DFT results

With r2SCAN, we obtain for Fe4GdB (P6/mmm, #191) an interband ε2 at 0.5 eV of 68, an interband ε2 at 0.75 eV of 41, an interband ε2 at 1 eV of 29, an interband ε2 at 1.25 eV of 26, an interband ε2 at 1.5 eV of 30 and an interband ε2 at 2 eV of 24.

As measured, WSr2O5 (Pna21) has a band gap of 4.0 eV (powder, UV-vis diffuse reflectance). With HSE06, we obtain for WSr2O5 (Cmcm, #63) a theoretical direct band gap of 4.45 eV, a theoretical band gap including spin-orbit coupling of 4.27 eV and a theoretical SOC-corrected minimum direct gap of 4.40 eV.